Simulation summary

gadolinium ferroborate (GdFe3(BO3)4) (space group R32) by PBE+U → volume 10.4 Å³ per atom [measured: volume 9.87 Å³/atom (297 K, diffraction)]
pyrite-type rhodium diselenide by r²SCAN+D3 → energy of formation -0.48 eV per atom
sylvite (muriate of potash) by B3LYP → TO phonon at Γ 127 cm⁻¹ [measured: zone-centre TO phonon 142 cm⁻¹ (infrared reflectivity oscillator fit)]
mercurous sulphate (Hg2SO4) (space group P2/c) by r²SCAN0 → lattice constant a 6.301 Å, lattice constant b 4.442 Å, lattice constant c 8.351 Å, cell angle β 92.34 degrees [measured: a = 6.277, b = 4.429, c = 8.36 Å (single crystal, 295 K, single-crystal X-ray diffraction, on the paper's own axes)]
wurtz-stannite GaCd2AgS4 by PBEsol → energy of formation -0.57 eV per atom
magnesium dibromide (MgBr2) (space group P-3m1) by PBE+D3 → energy of formation -1.52 eV per atom [measured: formation enthalpy -519 kJ/mol (298 K)]
zinc-blende manganese monosulfide by vdW-DF3-opt2 → spin moment of Mn 3.73 μB [measured: ordered moment 5 μB (β, zinc blende, for Mn)]
L12 trinickel aluminide by PBE+D3 → net moment 0.18 μB per atom [measured: saturation moment per atom 0.0563 μB (magnetization measurement)]